Compound  Symmetry  Case  experimental value  Theory  Remark  Result
CdZrO3  R3c  -  -  PBEsol  -  hole mass (harmonic mean over directions) 2.265 m_e; shear modulus (Hill average) 66.76 GPa; Young's modulus (Hill average) 177.9 GPa; elastic constant C11 297.9 GPa; elastic constant C12 159.8 GPa
PtSi (platinum monosilicide)  P213  -  PtSi (Pnma): volume 14.95 Å³/atom (diffraction)  AM05  -  volume 14.5 Å³/atom
Ga4AlN5  I-4m2  -1.5% biaxial strain in the (100) plane  -  SevenNet-l3i5 (machine-learned potential)  -  volume 11.3 Å³/atom
Ga4AlP5  Imm2  -1.2% biaxial strain in the (001) plane  -  PET-OMat-S (machine-learned potential)  -  energy relative to the unstrained cell 2.460 meV/atom; mean in-plane stress, positive in tension -1.597 GPa
Ba2ZnReO6  Fm-3m  -  saturation moment per atom 0.024 μB (powder, 2 K, SQUID magnetometry)  PBE  -  net moment 0.10 μB/atom
NbW2MoS8  P3m1  -2% biaxial strain in the (0001) plane  -  PBE+D3(BJ)  -  calculated band gap 0.00 eV
RhCo  R-3m  -  -  vdW-DF-cx  -  energy of formation 0.09 eV/atom
wurtzite GaSb  P63mc  +2.4% uniaxial strain along [11-20]  -  SevenNet-l3i5 (machine-learned potential)  -  lowest optical phonon at the zone centre (negative if imaginary) 42.83 cm⁻¹
ZrSe2 (zirconium(IV) selenide)  P-3m1  -1.5% uniaxial strain along [11-20]  -  GFN1-xTB (tight binding)  doubtful: it relaxed to a cell whose proportions differ from the given one's by over 8%  lowest optical phonon at the zone centre (negative if imaginary) 127.4 cm⁻¹
Cd4SSeTe2  Pm  at 2 GPa  -  PW91  -  calculated smallest direct gap 0.376 eV
Cd4Zn2S5Te  P3m1  -  -  r2SCAN+D3(BJ)  -  hole mass (harmonic mean over directions) 0.319 m_e; shear modulus (Hill average) 19.56 GPa; Young's modulus (Hill average) 53.14 GPa; elastic constant C11 93.86 GPa; elastic constant C12 47.72 GPa
NbFe  Cmmm  -  -  r2SCAN  not the ground state  density of states within about 0.2 eV of the Fermi level 0.675 states/eV per atom; mean Fermi velocity 5.462 10⁵ m/s; spin polarisation near the Fermi level -15.56 %; largest spin moment on one atom 2.342 μB
AuPtAl4  Cccm  -  -  PBEsol  -  energy of formation -0.48 eV/atom
SnSiC2  P-4m2  +1.6% uniaxial strain along [100], other dimensions held  -  PET-MAD-S 1.6 (machine-learned potential)  -  energy relative to the unstrained cell 3.828 meV/atom; uniaxial stress, positive in tension 5.848 GPa
In3AlAs4  R3m  -0.8% biaxial strain in the (0001) plane  -  PBEsol  -  volume 26.5 Å³/atom
CoCdSi2As2  R3m  -  -  PBE  doubtful: it includes the strain energy of another functional's geometry  energy of formation 0.18 eV/atom
CaAu2Se4  I41/a  on the lattice of SrAu2Se4  -  LDA  -  mean distance to the nearest neighbour 2.550 Å; mean distance from the Ca site to its 8 nearest neighbours 3.075 Å
Ba2BiTaO6  P4/mmm  at 12 GPa  -  CHGNet 0.3.0 (machine-learned potential)  -  volume 15.0 Å³/atom
TaWMoN3  Amm2  -  -  PET-MAD-S 1.6 (machine-learned potential)  -  energy of formation -0.65 eV/atom
cubic cadmium monosulfide  F-43m  +3% biaxial strain in the (111) plane, other dimensions held  unstrained CdS (sphalerite, F-43m): band gap 2.42 eV (298 K)  HSE06@PBE  -  calculated band gap 1.67 eV
MnFe2Pt3  P2/m  -  -  PET-OMat-S (machine-learned potential)  without LO-TO splitting  top optical phonon 237 cm-1
MgLiBi  F-43m  -  -  r2SCAN+D3(BJ)  -  energy of formation -0.34 eV/atom
alpha-moly disilicide  -  -  -  r2SCAN  -  lowest optical phonon at the zone centre (negative if imaginary) 279.2 cm⁻¹
HfZrSe2Te2  Pm  -1% uniaxial strain along [010]  -  PBE+D3(BJ)  -  lattice constant a 6.374 Å; lattice constant b 3.761 Å; lattice constant c 6.589 Å; density 7.179 g/cm³; mean distance to the nearest neighbour 2.732 Å; shortest distance from Zr to its first shell of neighbours 2.674 Å